Simulation summary

α-MgCl₂ [R3̄m, #166], at 2 GPa
functional: MACE-MPA-0+D3(BJ) (machine-learned potential)
cell volume per atom: 20.6 Å³/atom
measured: MgCl2 (R-3m) at ambient pressure: volume 21.88 Å³/atom (diffraction)

InGaS₃ [Cm, #8], on the lattice of InGaSe3
functional: PBE
electron effective mass m*: 0.23 m₀

L10 NiFe, +1.5% uniaxial strain along [100]
functional: LDA (VWN)
magnetic moment: 1.55 μ_B/atom
measured: unstrained Fe0.5Ni0.5 (alloy, Fm-3m): saturation moment per atom 1.69 μB (experimental value quoted from Swartzendruber et al.)

Na₆CTe [P6̄m2, #187]
functional: PBE
cell volume per atom: 25.9 Å³/atom

bridgmanite (MgSiO3) [Pnma], +1.5% uniaxial strain along [100]
functional: HSE06@PBE
calculated bandgap energy: 7.61 eV
measured: unstrained MgSiO3 (enstatite, Pbca): band gap 8.8 eV (300 K, normal-incidence specular reflectance)

TiSnSe₄ [P3m1, #156], P3m1 order with 50% unlike pairs
functional: rVV10
E_rel (reference: P3m1 ordering, 0% unlike pairs): 14.65 meV per atom

κ-carbide Fe₃AlC, -2.25% biaxial strain in the (110) plane, other dimensions held
functional: r²SCAN
mean density of states in a window of roughly ±0.2 eV centred on EF: 0.602 states/eV per atom
spin polarisation of the electronic states near the Fermi level: 28.31 %
maximum atom-resolved spin moment: 1.576 Bohr magnetons

NaTl₂MnF₆ [I4/mmm, #139]
functional: r²SCAN
maximum atom-resolved spin moment: 3.730 Bohr magnetons

SrZrAg₂Pb₂ [P6̄2m, #189], at 2 GPa
functional: r2SCAN+rVV10
cell volume per atom: 23.8 Å³/atom

CuCoPtNi [Pmmm]
functional: SevenNet-l3i5 (machine-learned potential)
arithmetic mean of the Voigt and Reuss shear moduli: 73.62 GPa
Young's modulus (Voigt–Reuss–Hill average): 197.6 GPa

hexagonal PtSn, -1% uniaxial strain along [11-20]
functional: PBEsol
mean density of states in a window of roughly ±0.2 eV centred on EF: 0.366 states/eV per atom
mean Fermi velocity ⟨vF⟩: 9.688 10⁵ m/s
strain energy: 0.448 meV per atom
uniaxial stress (+ tensile, − compressive): -0.776 GPa

SiO₂ [C2/c, #15]
functional: PET-OMat-S (machine-learned potential)
cell volume per atom: 15.4 Å³/atom
measured: volume 17.22 Å³/atom (diffraction)